Computed values

crystal & space group & experiment & functional & remark & result \\
\hline
In4PSb3 & R3m & - & MS-PBEl & doubtful: it includes the strain energy of another functional's geometry & ΔHf -0.10 eV atom⁻¹ \\
SrMoIr & P4/nmm, no. 129 & - & HSE12s & - & DOS near EF (about ±0.2 eV) 0.726 states/eV per atom; arithmetic mean of the Voigt and Reuss shear moduli 31.85 GPa; aggregate Young's modulus Y (VRH) 83.90 GPa; elastic constant C11 181.4 GPa; elastic constant C12 98.71 GPa; elastic constant C13 47.98 GPa \\
Sc4Ag4AlGa3 & Imm2, no. 44 & - & MACE-MPA-0 (machine-learned potential) & - & largest normal-mode wavenumber at the simulation cell's Brillouin-zone center 294.7 cm⁻¹ \\
t-LaNbO4 & - & LaNbO4 (C2/c): volume = 13.95 Å³/atom (diffraction) & DFT (PBEsol) & - & atomic volume 13.8 Å³ per atom \\